ScAuGe (F-43m, No. 216), +1.6% axial strain along [111] at fixed cross-section / evGW0@r2SCAN / calculated smallest direct gap 0.812 eV
Ca3STe2 (P-3m1) / WC / calculated smallest direct gap 2.305 eV
MgCu2PbTe4 (I-42m, No. 121) / HSE06 (remark: doubtful) / calculated smallest direct gap 0.209 eV
Al2Tl2OSe3 (P3m1, No. 156) / HSE06 / calculated smallest direct gap 1.347 eV / hole mass (harmonic mean over directions) 0.590 m_e
CuIrGeS4 (Imma) / r2SCAN+D3(BJ) / calculated smallest direct gap 0.881 eV
ordered In0.5Ga0.5N (R3m, No. 160) / r2SCAN+SOC / calculated smallest direct gap 0.440 eV [measured: In0.5Ga0.5N (alloy, wurtzite, P63mc): band gap 1.75 eV (film, 295 K, optical absorption)]
ordered AlSe0.5S0.5 (P3m1, No. 156) / rVV10 / calculated smallest direct gap 1.980 eV
tetragonal SiS2 (I-42d, No. 122), under biaxial strain of +0.8% in the (110) plane / PBEsol+D3(BJ) / calculated smallest direct gap 3.201 eV
Sc2InGaN4 (R-3m, No. 166) / HSE06 / calculated smallest direct gap 3.518 eV
InGaP2 (P3m1) / GW (G0W0 from PBE) / calculated smallest direct gap 1.268 eV [measured: Ga0.5In0.5P (alloy, F-43m): band gap 1.9 eV (298 K, direct, random alloy (disordered Ga/In))]
ZnGa2GeO6 (P-3m1, No. 164) / HSE06+D3(BJ) / calculated smallest direct gap 1.270 eV / hole mass (harmonic mean over directions) 1.458 m_e
PbSn4SeTe4 (I4mm), +1% biaxial strain in the (100) plane / r2SCANh / calculated smallest direct gap 0.654 eV
half-Heusler TiCoAs (F-43m, No. 216), at a pressure of 16 GPa / HSE06 / calculated smallest direct gap 2.935 eV
ordered ZnSe0.75Te0.25 (Pmm2, No. 25), [100]–[001] shear strain: +1.8% / r2SCAN+rVV10 / calculated smallest direct gap 1.579 eV
CdSe (P42/mnm, No. 136) / LDA / calculated smallest direct gap 0.723 eV [measured: CdSe (α, P63mc): band gap 1.74 eV (298 K)]
TiSi2C3 (P3m1, No. 156), -3% axial strain along [0001] at fixed cross-section / GW (G0W0 from r2SCAN) / calculated smallest direct gap 2.042 eV